Simulation summary

## TaNbC2(11-20) surface in P-6m2, #187, film thickness 7.4 Å
DFT (PBEsol) results
work function: 4.17 eV

## Co2GeS2Se in P21, (001) surface, 5.5 Å film
DFT (PBEsol) results
work function: 4.88 eV

## WTaO4(100) surface in P-421m, #113, film thickness 5.0 Å
DFT (PBE) results
work function: 4.99 eV

## NbAs2(100) surface in C2/m, #12, film thickness 4.1 Å
DFT-LDA results
work function: 5.28 eV

## In(001) surface in I-43d, #220, film thickness 9.0 Å
r2SCAN meta-GGA results
work function: 3.90 eV
lab value: In (phase not stated): work function = 4.12 eV (polycrystal or average over low-index faces)

## TaW2N3(10-10) surface in P-62m, #189, film thickness 4.3 Å
DFT (PBEsol) results
work function: 4.40 eV

## CdZn(11-20) surface in P-6m2, #187, film thickness 8.7 Å
PW91 results
work function: 3.99 eV

## PdAu2, (001) film, about 12 Å thick, with Cu for the outermost Au
r2SCAN+SOC results
work function: 4.39 eV

## Ta2BP, (11-20)-cut slab, about 8 Å thick, orientation given in the ordered crystal's axes, with carbon in place of the outermost boron
WC results
work function: 4.27 eV

## Sr in Im-3m, (311) surface, 5.1 Å film
DFT (PBEsol) results
work function: 2.49 eV
lab value: Sr (Fm-3m): work function = 2.59 eV (experimental value quoted from Michaelson's 1977 compilation)

## TiNbO4(100) surface in Cmmm, #65, film thickness 13.2 Å
DFT (PBEsol) results
work function: 4.79 eV

## rutile RuO2(001) surface, film thickness 4.6 Å
DFT (PBEsol) results
work function: 4.46 eV
lab value: RuO2 (tetragonal, P42/mnm): work function = 5.2 eV

## Al2BP3(100) surface in I-4m2, #119, film thickness 5.4 Å
PBE+D3 results
work function: 5.39 eV

## VW2Si6 in Immm, (001) surface, 4.8 Å film
DFT (PBEsol) results
work function: 4.96 eV

## LiTiO2, (001)-cut slab, roughly 8 angstroms thick
WC results
work function: 2.50 eV

## Ti3CN2(10-10) surface in P-3m1, #164, film thickness 7.8 Å
DFT-LDA results
work function: 3.82 eV